Simulation summary

Mg₂CdZnTe₄ (P4̄m2, No. 115) was studied in DFT-PBEsol, where its volume equals 32.2 Å³ per atom.

BaSn₂F₆ (Immm, No. 71) was studied in DFT (r2SCAN), where its volume equals 17.6 Å³ per atom.

Within DFT-PBEsol, Cd₃Hg₅S₆Se₂ (P3m1, No. 156) is found to have a volume of 25.9 Å³ per atom.

Within DFT-PBEsol, MgHgS2 (I-42d) is found to have a volume of 23.8 Å³ per atom.

AgAl₃As₂Se₂ (P4̄m2, No. 115) was studied in DFT (r2SCAN), where its volume equals 23.8 Å³ per atom.

Within r2SCANh+SOC, In₃Al₃As₂Sb₄ (P3m1, No. 156) is found to have a volume of 29.8 Å³ per atom.

Within DFT (r2SCAN), Ba₄MgSe₅ (R3̄m, No. 166) is found to have a volume of 33.1 Å³ per atom.

Nb2MoZn (P4/mmm) was studied in BLYP, where its volume equals 17.4 Å³ per atom.

Within PET-MAD-S 1.6 (machine-learned potential), NaAuH2 (R-3m) is found to have a volume of 14.2 Å³ per atom.

Within DFT (r2SCAN), SrPd₂Si₂ (I4/mmm, No. 139) is found to have a volume of 18.5 Å³ per atom.

germanium carbide (Iba2, No. 45) was studied in DFT (r2SCAN), where its volume equals 11.6 Å³ per atom.

Within r2SCAN+D3(BJ), HfZrS2Se2 (Cm) is found to have a volume of 23.9 Å³ per atom.

Within DFT (r2SCAN), Sr2MgCrO6 (I4/m) is found to have a volume of 11.5 Å³ per atom.

Within BEEF-vdW, ScPt₆In (P4/mmm, No. 123) is found to have a volume of 16.6 Å³ per atom.

Y₂HfZrSb₂ (Immm, No. 71) was studied in SevenNet-0 (machine-learned potential), where its volume equals 25.3 Å³ per atom.

W₆MoRh (Cmmm, No. 65) was studied in hybrid DFT (HSE06), where its volume equals 15.5 Å³ per atom.

NaIrS₂ (R3m, No. 160) was studied in DFT (LDA), where its volume equals 17.5 Å³ per atom.

CSi₇ (R3m, No. 160) was studied in DFT-PBEsol, where its volume equals 17.5 Å³ per atom.

Within DFT-PBEsol, Hg₆BeS₂Se₅ (R3m, No. 160) is found to have a volume of 26.1 Å³ per atom.

Within OFR2, NbNiGe (P4/nmm) is found to have a volume of 14.1 Å³ per atom.

Within SevenNet-0 (machine-learned potential), Au₂CuSn (R3m, No. 160) is found to have a volume of 19.7 Å³ per atom.

Lu6Al2O (Fm-3m) was studied in r2SCAN+rVV10, where its volume equals 21.7 Å³ per atom.

In₄BP₂Sb₃ (R3m, No. 160) was studied in PET-OMAD-S (machine-learned potential), where its volume equals 27.2 Å³ per atom.

Sc4Sb3Se (Cmmm) was studied in DFT-PBEsol, where its volume equals 23.3 Å³ per atom.

Within AM05, MoW₃ (P4/mmm, No. 123) is found to have a volume of 15.6 Å³ per atom.

MgLa2GeO6 (R-3) (at 5 GPa) was studied in hybrid DFT (HSE06), where its volume equals 11.3 Å³ per atom.

chalcopyrite zinc tin nitride was studied in PBEsol+SOC, where its volume equals 13.4 Å³ per atom.

Within WC, LiRbKAs (F4̄3m, No. 216) is found to have a volume of 31.7 Å³ per atom.

Within PET-OMat-S (machine-learned potential), ZrNbRu₂ (P4/mmm, No. 123) is found to have a volume of 16.7 Å³ per atom.

GeSn₈C (R3m, No. 160) was studied in DFT-PBEsol, where its volume equals 29.7 Å³ per atom.

Within r2SCAN+rVV10, H₄GeNCl₃ (R3, No. 146) (at 0.5 GPa) is found to have a volume of 16.6 Å³ per atom.

Within optB86b-vdW, germanium phosphide (P3̄m1, No. 164) (remark: doubtful: it relaxed to a cell whose proportions differ from the given one's by over 8%) is found to have a volume of 20.3 Å³ per atom. As measured, GeP (C2/m) has a volume of 20.75 Å³/atom (90 K, diffraction).